DFT results

Task: estimate the r²SCAN result for Ce(CO3)2 (#122).
Answer: volume 11.6 Å³ per atom

Task: estimate the r²SCAN result for FeIrPt2 (Cmmm).
Answer: volume 14.4 Å³ per atom

Task: estimate the r²SCAN+rVV10 result for C16H11BrO (#7).
Answer: volume 10.2 Å³ per atom

Task: estimate the r²SCAN result for Nb2VW3Mo6 (#71).
Answer: volume 15.8 Å³ per atom

Q: What does r²SCAN+U give for Ba4La2Cu6O13 (Fmmm)?
A: The volume is 14.7 Å³ per atom.

Task: estimate the r²SCAN+rVV10 result for NiIn6Bi2 (#189).
Answer: volume 25.3 Å³ per atom

Q: What does r²SCAN give for LaCo2GeP (#107)?
A: The volume is 16.3 Å³ per atom.

Q: What does r²SCAN+U give for La3Al2MoO9 (P-3m1)?
A: The volume is 11.7 Å³ per atom.

Task: estimate the r²SCAN result for Sc3TiC2S2 (#156).
Answer: volume 14.5 Å³ per atom

Q: What does r²SCAN give for YAgO2 (#194)?
A: The volume is 16.5 Å³ per atom.

Q: What does r²SCAN give for Ca8MgAu2 (C2/m)?
A: The volume is 33.7 Å³ per atom.

Task: estimate the r²SCAN result for Zr3PS3 (I4132).
Answer: volume 20.2 Å³ per atom

Q: What does r²SCAN give for YbB4O7 (#31)?
A: The volume is 8.1 Å³ per atom.

Task: estimate the r²SCAN result for ScNb2B4 (#71).
Answer: volume 10.7 Å³ per atom

Q: What does r²SCAN give for CaIr3Si2 (Imma)?
A: The volume is 16.1 Å³ per atom.

Task: estimate the r²SCAN result for Y3Pt4Zn4 (#71).
Answer: volume 18.8 Å³ per atom

Task: estimate the r²SCAN result for Y3Mg3Ag2Ga (#189).
Answer: volume 23.3 Å³ per atom

Q: What does r²SCAN give for Ti2Co2Ga (#127)?
A: The volume is 13.5 Å³ per atom.

Q: What does r²SCAN give for Mg3Pt2Sn (#26)?
A: The volume is 18.4 Å³ per atom.

Task: estimate the r²SCAN result for BaSrMgZn (#99).
Answer: volume 35.1 Å³ per atom

Task: estimate the r²SCAN+rVV10 result for K2CaSnTe4 (#121).
Answer: volume 35.1 Å³ per atom

Q: What does r²SCAN+rVV10 give for SrBiAs (P21/m)?
A: The volume is 30.1 Å³ per atom.

Experiment gives C4H4CdN6S4 (C2/c) a volume of 13.90 Å³/atom (293 K, diffraction).
Task: estimate the r²SCAN+rVV10 result for C4H4CdN6S4 (#15).
Answer: volume 13.5 Å³ per atom

Task: estimate the r²SCAN+rVV10 result for Cs2AgSe6 (#2).
Answer: volume 33.0 Å³ per atom